Calculated properties

crystal	space group	case	experimental value	method	remark	average volume per atom [Å^3/atom]
AgPb4Se4S4	#160	-	-	PBE	-	29.0
trigonal LiNbO3	-	started as R3c	volume 10.62 Å³/atom (293 K, diffraction)	MACE-MPA-0 (machine-learned potential)	-	11.2
rutile SnO2	P42/mnm	-	volume 11.92 Å³/atom (diffraction)	PBE+D3(BJ)	-	12.4
KEuPd5Cu5	#35	-	-	PBEsol	-	16.5
Li4Co3OF8	Cm	+2% biaxial strain in the (100) plane	-	PBEsol	-	9.5
WCu5	#182	at 9 GPa	-	WC	-	11.8
InAlAsBi	#160	-	-	PBE	-	31.3
cubic GaP	-	-	volume 20.24 Å³/atom (diffraction)	PBE	-	20.8
TiMoSi2	#25	-1.5% biaxial strain in the (001) plane	-	MACE-MPA-0 (machine-learned potential)	doubtful: it relaxed to a cell whose proportions differ from the given one's by over 8%	14.2
CoPb2TeO6	#225	+2% biaxial strain in the (001) plane	unstrained CoPb2TeO6 (Fm-3m): volume 12.82 Å³/atom (diffraction)	PET-OMat-S (machine-learned potential)	not the ground state	13.5
Fe3Co2Pd2	#160	-2.4% uniaxial strain along [0001]	-	SevenNet-0 (machine-learned potential)	-	13.2
BaAl4	#139	+4.5% biaxial strain in the (001) plane	-	PET-MAD-S 1.6 (machine-learned potential)	-	25.0
TiNiSi2	#31	-	-	CHGNet 0.3.0 (machine-learned potential)	doubtful: it relaxed to a cell whose proportions differ from the given one's by over 8%	13.2
KCoZn3F9	#9	-	-	PBE+U	-	18.1
CaMg2Bi2	#164	-	volume 29.57 Å³/atom (173 K, diffraction)	r²SCAN	-	30.1
Cu3Au-type TaIr3	-	-	volume 14.67 Å³/atom (diffraction)	PBE	-	15.1